Computed values

1. Ag2HgSiTe4 (I-42m), Ru dopant on an Ag site: the study of a defect (r2SCAN+rVV10, along one configuration coordinate) width of the defect's emission band at half its height, at 300 K 0.20 eV, defect's Huang-Rhys factor 7.1
2. BeP2 (beryllium diphosphide) (C2/c): r2SCAN+rVV10 bulk modulus 97 GPa
3. Zr6O2N (Pnnm), neutral vacant N site: r²SCAN change of the net moment by a vacancy 0.00 μB
4. B2 ruthenium monoaluminide, (110) face: RPBE adsorption energy of O by RPBE -0.31 eV
5. Ag2CdSnSe3S (Cm): r2SCAN+rVV10 shear modulus 12 GPa, Young's modulus 33 GPa
6. monoclinic thulium(III) carbodiimide: r2SCAN+rVV10 density 5.76 g/cm³, energy above competing phases -181 meV/atom
7. CaZn7O8 (P3m1): r²SCAN density 5.24 g/cm³, energy above competing phases 39 meV/atom, cohesive energy 3.99 eV/atom
8. TiRh (P4/mmm), (110) face: r²SCAN work function 4.3 eV
9. K3Mg2F7 (I4/mmm): r²SCAN bulk modulus 61 GPa
10. Sc4V23FeGe24 (C2): GGA-PBEsol largest atomic moment 1.81 μB, magnetisation 0.04 T, size of the spin polarisation at Fermi level 15 %, lead of parallel spins over the best other order 8 meV per magnetic atom
11. Zn2SnS4 (I-4), (001) face: HSE06, as a correction to r2SCAN+rVV10 ionisation energy by HSE06 at the most stable face 6.52 eV, electron affinity by HSE06 3.91 eV
12. Sc4GeSe3 (I4/mmm): r²SCAN (remark: 98% if the elements aren't told apart) share of the equilibrium shape on its main form of face 66 %
13. CaY2Te4 (P2/m): r2SCAN+rVV10 volume 34 Å³ per atom
14. AlTa2O6 (P42/mnm), (110) face: r2SCAN+rVV10 ionization potential 4.6 eV
15. Sc2NH (P3m1): GGA-PBEsol density 3.66 g/cm³, energy above competing phases 58 meV/atom, states at Fermi level 0.44 per eV per atom
16. monoclinic LuAM, F interstitial: r²SCAN (remark: with the framework broken) binding energy of one added F atom 1.74 eV
17. SrV2O6 (Pnma): r²SCAN depth of the self-trapped hole's level 1.52 eV, hole self-trapping energy 0.566 eV
18. MgSb2O6 (magnesium antimonate) (P-31m): HSE energy of formation -1.7 eV per atom [lab value: MgSb2O6 (bystromite (tetragonal), P42/mnm): formation enthalpy -1743 kJ/mol (powder, 298.15 K, high-temperature oxide melt solution calorimetry)]
19. Heusler ScPd2Ga, neutral vacant Pd site: r²SCAN change of the net moment by a vacancy 0.00 μB
20. Sb2Te2S (R-3m): optB86b-vdW energy of formation -0.2 eV per atom
21. CdGaSbS (Pca21): r2SCAN+rVV10 energy of formation -0.5 eV per atom
22. TiMoN2 (Pmmn): HSE net moment 0.0 μB per atom
23. Mg3Hg2Se5 (I-4m2): HSE computed band gap 1.4 eV
24. Cs3CdTe3 (C2/m): a fit to the RPA's screening (on r2SCAN's bands) inverse range of the screening 1.11 Å⁻¹
25. KBa2Pd (P-3m1): r2SCAN+rVV10 net moment 0.0 μB per atom
26. Ca32ZrTi7N32 (P1): r2SCANh volume 16 Å³ per atom
27. Hf4C3As (P63/mmc): r²SCAN density 12.13 g/cm³, energy above competing phases -1 meV/atom, cohesive energy 7.50 eV/atom, states at Fermi level 0.20 per eV per atom
28. Ti3AsN (Cmcm), (131) face: GGA-PBEsol surface energy 1.9 J/m²
29. In31TcTe16Se32 (Cm): r2SCAN+rVV10 (remark: the magnetic order is undecided) largest atomic moment 2.56 μB, magnetisation 0.02 T, lead of parallel spins over the best other order 0.0 meV per magnetic atom
30. moganite (silicon(IV) oxide) (C2/c): G₀W₀@r2SCAN computed band gap by G0W0 9.75 eV [lab value: SiO2 (quartz, P3121): band gap 9.0 eV (approximate)]
31. Zn5Te4Se (I-4), (211) face: r2SCAN+rVV10 surface energy 0.6 J/m²
32. ZnSn(BO3)2 (R-3), (0001) face: r²SCAN ionization potential 6.5 eV